DFT results

tetragonal MgCdY6Al4 intermetallic in P4/mmm, no. 123, (2,2) superlattice by PBEsol → average volume per atom 23.7 A^3/atom
monoclinic ordered Ta0.5Nb0.5Pd3 in P2_1/m, no. 11, (2,2) superlattice by SOGGA → average volume per atom 14.8 A^3/atom
tetragonal BaAuP (barium gold phosphide) in I-4m2, no. 119 by SevenNet-l3i5 (machine-learned potential) → average volume per atom 26.6 A^3/atom
hexagonal AuB2 (gold boride) in P6/mmm, no. 191 by TM → average volume per atom 10.6 A^3/atom; vs observed: volume 10.02 Å³/atom (diffraction)
cubic ordered Pd3Al0.5In0.5 in Fm-3m, no. 225, (1,1) superlattice by r2SCAN → average volume per atom 15.3 A^3/atom
antiperovskite Sc3InC in Pm-3m, no. 221 by MACE-MPA-0 (machine-learned potential) → average volume per atom 18.7 A^3/atom
tetragonal HfTiPd2Ni2Al2 in P-4m2, no. 115, (1,1) superlattice by PBEsol → average volume per atom 14.3 A^3/atom
tetragonal Cu2AuGaSe2S2 in P-42m, no. 111, (2,2) superlattice by MACE-MPA-0 (machine-learned potential) → average volume per atom 21.4 A^3/atom